Simulation summary

According to PBE, Ru3PrC2 (P6/mmm, no. 191) (remark: doubtful) has a density of states within about 0.2 eV of the Fermi level of 1.060 states/eV per atom.

According to PBE0@PBE, ordered Sn0.1Si0.4Ge0.5 (Cm, no. 8) (ε_[010] = +1.5%, uniaxial) has a computed band gap of 1.40 eV.

According to PET-OMat-S (machine-learned potential), Pt2PdTe3 (Cmc2_1, no. 36) (remark: without LO-TO splitting) has a highest zone-center phonon of 165 cm-1.

According to CHGNet 0.3.0 (machine-learned potential), WRuO5 (Amm2, no. 38) has a shear modulus (Hill average) of 50.02 GPa, a Young's modulus (Hill average) of 136.7 GPa, a Poisson's ratio (Hill average) of 0.366, a longitudinal speed of sound in a polycrystal of 6.085 km/s, a transverse speed of sound in a polycrystal of 2.796 km/s and an elastic Debye temperature of 393.6 K.

According to PBEsol, ilmenite-type magnesium metasilicate has an energy relative to the C2/m structure of -136.9 meV/atom.

According to HSE06@PBE, Sn2SSe (Amm2) (remark: doubtful) has a computed band gap of 0.69 eV.

According to GFN1-xTB (tight binding), 24R-carborundum (under 8 GPa pressure) has a computed smallest direct gap of 2.823 eV. In the lab, SiC (3C, F-43m) at ambient pressure shows a smallest direct gap of 6.0 eV (298 K).

According to rVV10, ordered ZrSe0.5Te1.5 (P3m1, no. 156) (at the lattice parameters of Mo2SeTe3) has a mean distance to the nearest neighbour of 2.820 Å and a mean distance from the Zr site to its 6 nearest neighbours of 2.844 Å.

According to HSE06@PBE, perovskite YGaO3 (Pnma) has a computed smallest direct gap of 5.615 eV.

According to PBEsol, Ag2TaNbO6 (R3) (+2.4% biaxial strain in the (11-20) plane) has a volume of 12.2 Å³/atom.

At the PBE+D3(BJ) level, WS2 (P63/mmc) (+1.5% biaxial strain in the (0001) plane) (remark: without LO-TO splitting) shows a highest zone-center phonon of 431 cm-1. In the lab, WS2 (P63/mmc) shows a highest zone-centre phonon of 438 cm⁻¹ (at 300 K, by infrared reflectance, on a pressed pellet).

At the HSE06@PBE level, a sheet of BiSb3Se3Te3 (uniaxial strain εyy = +2%, y in-plane and ⊥ shortest lattice vector) (remark: doubtful) shows an electron affinity of 4.57 eV.

At the r²SCAN level, La2NiSiO6 (P4/mmm) (remark: not the ground state) shows a density of states within about 0.2 eV of the Fermi level of 0.121 states/eV per atom, a spin polarisation near the Fermi level of -69.46 % and a largest spin moment on one atom of 1.489 μB.

At the SevenNet-0 (machine-learned potential) level, NaLiTa2O6 (Cmmm) shows a lowest optical phonon at the zone centre (negative if imaginary) of -201.6 cm⁻¹.

At the GFN1-xTB (tight binding) level, hexagonal boron nitride (initial structure: P63/mmc) shows an energy relative to the P-6m2 structure of -0.34 meV/atom.

According to PBE, Al5CoTaTi (P4/mmm, no. 123) (remark: without LO-TO splitting) has a highest zone-center phonon of 364 cm-1.